TeO2 (P43212): theory against experiment

Highest zone-center phonon (calculated without LO-TO splitting). Measurements give 786 cm⁻¹ (single crystal, 85 K, Raman scattering) and 784 cm⁻¹ (alpha-TeO2 tetragonal, single crystal, polarized Raman). Calculations give 727 cm⁻¹ with DFT-PBE and 789.6 cm⁻¹ with PET-MAD-S 1.6 (machine-learned potential).

Direct gap. Experiment gives 3.79 eV (smallest direct gap, alpha-TeO2 (paratellurite), powder, diffuse reflectance spectroscopy). Calculations give 2.87 eV with DFT-PBE, 3.37 eV with DFT (r2SCAN), 4.76 eV with GLLB-SC, 4.17 eV with HSE06@PBE, 2.82 eV with DFT (LDA), 2.48 eV with PBE+D3(BJ), 3.25 eV with SCAN, 3.37 eV with r2SCAN+D4, 3.06 eV with revTPSS, 2.93 eV with DFT-PBEsol, 2.99 eV with PBE+D3, 2.77 eV with RPBE and 4.26 eV with hybrid DFT (HSE06).

Bulk modulus. Measurements give 45.3 GPa (single crystal, 303 K, resonant ultrasound spectroscopy) and 43.7 GPa (paratellurite, 298 K, adiabatic). Calculations give 45.18 GPa with DFT-PBEsol, 54.11 GPa with PET-OMAD-S (machine-learned potential) and 41.69 GPa with DFT-PBE.